DFT results

Crystal & Symmetry & Case & Method & Remark & Result & experiment \\
\hline
Al2PAs & Cm & at 1.5 GPa & PBE0 & - & computed band gap E$_g$ 2.8 eV & - \\
trigonal Te & P3121 & -2.4% biaxial strain in the (0001) plane & PBE+D3(BJ) & - & cell length a 4.194 angstrom; unit-cell parameter c 6.064 angstrom; crystal density 6.880 g/cm3; mean nearest-neighbor separation 2.917 angstrom; minimum first-shell coordination distance d$_{min}$ of Te 2.917 angstrom; maximum first-shell bond length around tellurium 2.917 angstrom & unstrained Te (hexagonal-rhombohedral, P3121): density = 6.24 g/cm³ (293 K); unstrained Te (trigonal (A8), P3121): a = 4.457, c = 5.927 Å \\
lithium chromium oxide & No. 12 & - & DFT (LDA) & - & Debye temperature Θ$_D$ from the average sound velocity 718.4 K & - \\
SbB$_3$P$_4$ & No. 38 & - & GFN1-xTB (tight binding) & - & density of electronic states g(E) within roughly 0.4 eV on either side of the Fermi level 0.274 states/eV per atom & - \\
In$_3$GaN$_4$ & No. 6 & (010) in-plane biaxial strain of -1% & DFT-PBEsol & - & cell length a 8.087 angstrom; b 3.467 angstrom; unit-cell parameter c 8.129 angstrom; crystal density 6.868 g/cm3; mean nearest-neighbor separation 2.053 angstrom; minimum first-shell coordination distance d$_{min}$ of N 1.929 angstrom & - \\
GeZnO$_2$ & No. 156 & - & DFT-PBE & doubtful & unit-cell parameter c 6.948 angstrom & - \\
LaAu & No. 63 & - & DFT-PBEsol & - & cell volume per atom 27 A^3/atom & - \\
TaNb$_3$N$_4$ & No. 187 & - & DFT-PBEsol & doubtful & density of electronic states g(E) within roughly 0.2 eV on either side of the Fermi level 0.099 states/eV per atom & - \\
Co₂NdSi₃ & I4/mmm & - & DFT-PBE & - & cell volume per atom 16 A^3/atom & - \\
In$_4$S$_3$Te$_3$ & No. 71 & under an applied pressure of 2 GPa & DFT (LDA) & - & computed band gap E$_g$ 0.0 eV & - \\
InAl$_3$P$_4$ & No. 156 & (11$\bar{2}$0) in-plane biaxial strain of +2% & PBEsol0 & - & computed lowest direct band-gap energy E$_{dir}$ 2.925 eV & - \\
4H-silver & - & - & EAM (force field) & - & cell volume per atom 17 A^3/atom & volume = 18.04 Å³/atom (diffraction) \\
NbW$_2$Ge$_3$Si$_3$ & No. 107 & - & MS2 & - & computed band gap E$_g$ 0.0 eV & - \\
manganese sulfide & No. 194 & under an applied pressure of 5 GPa & DFT-PBEsol & - & cell length a 3.224 angstrom; unit-cell parameter c 5.565 angstrom; crystal density 5.768 g/cm3; mean nearest-neighbor separation 2.324 angstrom; minimum first-shell coordination distance d$_{min}$ of S 2.324 angstrom; maximum first-shell bond length around sulfur 2.324 angstrom & MnS (cubic) at ambient pressure: density = 3.99 g/cm³ (298 K) \\
CaTlGaN$_2$ & No. 8 & - & DFT-PBEsol & - & average Ga-site bond length (3 nearest neighbors) 2.047 angstrom & - \\
Al$_2$B$_3$N$_5$ & No. 8 & -4.5% biaxial strain in (001), no Poisson relaxation & PET-OMat-S (machine-learned potential) & - & E(ε) − E(0) 65.95 meV per atom; average in-plane stress (σ$_{xx}$ + σ$_{yy}$)/2 (tensile > 0) -29.16 GPa & - \\